Computed values

formula; space group; method; remark; ΔHf [eV atom⁻¹]; expt.
HfMoPtS₆; Cm; HSE; doubtful: it includes the strain energy of another functional's geometry; -0.80; -
FePt₃; Cmcm; GGA-PBEsol; not the ground state; -0.14; FePt3 (Pm-3m): formation enthalpy = -82.6 kJ/mol (give or take 0.024)